1. ordered ZnS0.5Te0.5 [P3m1]: SevenNet-0 (machine-learned potential) average volume per atom 24.8 A^3/atom
2. Ga2AlP3 [Cc]: PBEsol+D3 average volume per atom 20.3 A^3/atom
3. In2As3Sc3N8 [Pm]: PBEsol average volume per atom 14.8 A^3/atom
4. Ti2HfCN2 [P-3m1]: PBEsol average volume per atom 10.3 A^3/atom
5. 2H-PbI2 [P-3m1]: PBE+D3(BJ) average volume per atom 41.8 A^3/atom; vs experimental value: volume = 41.79 Å³/atom (diffraction)
6. eta-AuSn4 [Ccce]: PET-OMat-S (machine-learned potential) average volume per atom 26.4 A^3/atom; vs experimental value: AuSn4 (Aea2): volume = 24.84 Å³/atom (diffraction)
7. Sn2S3Se [Imm2]: PET-OMat-S (machine-learned potential) average volume per atom 25.1 A^3/atom
8. InAg [P4/mmm]: SevenNet-0 (machine-learned potential) (remark: doubtful: it relaxed to a cell whose proportions differ from the given one's by over 8%) average volume per atom 21.0 A^3/atom
9. Sn2SiGeO8 [Immm]: LDA average volume per atom 10.1 A^3/atom
10. MoSeTe [P63mc]: PET-OMat-S+D3(BJ) (machine-learned potential) average volume per atom 21.8 A^3/atom
11. ordered Mo0.5W0.5O2 [Pc]: PET-OMAD-S (machine-learned potential) average volume per atom 11.0 A^3/atom
12. Ti2GeSiO8 [C2]: PBEsol average volume per atom 20.5 A^3/atom